Calculated properties

[HSE06@PBE] beta-Ge3N4 (0001) surface, 6.2-Å-thick slab: calculated band gap = 2.31 eV
[RPBE] 2H-SiC (10-10) surface, H-capped slab of thickness 10.7 Å: calculated band gap = 2.80 eV; vs measured: bulk SiC (2H, P63mc): band gap = 3.3 eV
[HSE06@PBE] In3GaSe3S (space group Cm), sheet, 1 layer: calculated band gap = 2.26 eV
[RPBE] MoHfC (space group P3m1): calculated band gap = 0.00 eV
[HSE06@PBE] ZrGeTe4 (space group Cmc21), (110) surface, 11.5 Å film: calculated band gap = 0.94 eV; vs measured: ZrGeTe4 (Cmc21): optical gap = 0.5 eV (roughly, an indirect gap, at room temperature, from a Tauc plot, on bulk flakes)
[DFT (PBEsol)] Nb4N5 (001) surface (space group I4/m), 4.3-Å-thick slab: calculated band gap = 0.00 eV
[PBE0@PBE] Ta2O5 (space group Cmmm), (110) surface, 11.0 Å film: calculated band gap = 4.98 eV; vs measured: bulk Ta2O5 (phase not stated): band gap = 3.9 eV
[HSE06 hybrid DFT] TiC2O6 (space group C222): calculated band gap = 4.24 eV